Simulation summary

Calculations on orthorhombic ZnSiN2 in Pna21 (+3% uniaxial strain along [010], other dimensions held) with PBE+D3(BJ) yield a directionally averaged hole effective mass (harmonic mean) of 1.121 m_e, an energy relative to the unstrained structure of 9.602 meV per atom and a stress along the uniaxial loading direction (positive for tension) of 9.545 GPa. With r2SCAN+D3(BJ), we obtain for γ-CuI in F-43m a calculated energy band gap of 1.74 eV. Experiment gives it a band gap of 2.95 eV (sphalerite, 298 K, direct). Calculations on an atomically thin sheet of ZrSSe with r²SCAN (remark: without LO-TO splitting) yield a highest optical phonon frequency at Γ of 323 1/cm. With LDA, we obtain for MnPbCl₆ in R3 a net magnetic moment μ of 0.38 μ_B/atom. With GW (G₀W₀@PBE), we obtain for ScInAl₂Se₆ in R3 a calculated lowest direct bandgap of 2.118 eV. With PW91, we obtain for Pt₂CuIn in P4/mmm an electronic DOS in a window of about ±0.2 eV centered on the Fermi energy of 0.270 states/eV per atom and an average Fermi velocity of 5.728 10⁵ m/s. Calculations on Sn2ZnTe3 in P-3m1 with vdW-DF-cx yield an E_f of -0.26 eV/atom. With PBE, we obtain for Ti₄H₅ in P4̄2m (+1.5% biaxial strain parallel to (001)) an electronic DOS in a window of about ±0.2 eV centered on the Fermi energy of 0.586 states/eV per atom, an energy relative to the unstrained structure of 1.507 meV per atom and a mean in-plane stress σ_∥ (positive = tensile) of 2.004 GPa. With PBE0, we obtain for Sn₃SiO₈ in R3̄ a calculated lowest direct bandgap of 3.792 eV. With LDA, we obtain for ZrTi₃O₈ in C222 (remark: doubtful) a directionally averaged hole effective mass (harmonic mean) of 2.367 m_e. With HSE06@PBE, we obtain for HfSi₅N₈ in I4̄ a calculated lowest direct bandgap of 4.840 eV. With rSCAN, we obtain for a sheet of AuAlSe2 (+1.5% biaxial strain in its plane) an energy relative to the unstrained structure of 3.085 meV per atom and an avg. in-plane σ_2D (tension > 0) of 0.749 N/m. Calculations on Pb₂SSe in P4/nmm with LDA yield a calculated lowest direct bandgap of 0.164 eV. In experiments on PbS0.5Se0.5 (alloy, Fm-3m), the band gap is 0.33 eV (300 K). Calculations on tin(II) telluride in P6₃/mmc (initially wurtzite) with PET-OMAD-S (machine-learned potential) yield a relative energy (rocksalt phase = 0) of 167.8 meV per atom. With LAK, we obtain for Au3Ag3Sn2 in P-6m2 (remark: doubtful) an electronic DOS in a window of about ±0.2 eV centered on the Fermi energy of 0.221 states/eV per atom. Calculations on Nb₂S₃Se in P3̄m1 (20% unlike-species pairs, P3̄m1 ordering) with PET-OMat-S (machine-learned potential) (remark: doubtful: it includes the strain energy of another functional's geometry) yield an energy difference ΔE with respect to the P3m1 arrangement having 20% dissimilar-atom pairs of 0.711 meV per atom. Calculations on TaNb3Se8 in P2/m (-0.75% uniaxial strain along [100]) with MACE-MPA-0 (machine-learned potential) yield an atomic volume of 22.2 Å3/atom. Calculations on an atomically thin sheet of arsenic selenide with HSE06 yield a calculated lowest direct bandgap of 2.252 eV. With r²SCAN, we obtain for Sc4In3YN8 in Pm (-0.8% biaxial strain in the (001) plane) a directionally averaged hole effective mass (harmonic mean) of 0.628 m_e, an energy relative to the unstrained structure of 2.403 meV per atom and a mean in-plane stress σ_∥ (positive = tensile) of -3.633 GPa. Calculations on Mn₂CoNi in Pmmm (+2% (001) biaxial strain, out-of-plane dimension fixed) with PBEsol yield a net magnetic moment μ of 0.00 μ_B/atom. With HSE06, we obtain for an atomically thin sheet of HfSnSe₂S₂ (-0.8% in-plane uniaxial strain perpendicular to the shortest lattice vector) (remark: doubtful) an ionisation energy of 6.49 eV. With vdW-DF-C09, we obtain for NbVNi6 in C2/m an electronic DOS in a window of about ±0.2 eV centered on the Fermi energy of 0.535 states/eV per atom. Calculations on lithium gallium sulfide in P3̄m1 (-3% biaxial strain parallel to (0001)) with PBE yield an energy relative to the unstrained structure of 18.68 meV per atom and a mean in-plane stress σ_∥ (positive = tensile) of -6.024 GPa. With SCAN, we obtain for Sr2HfTiO6 in Pmm2 a m_e* of 1.56 m_e.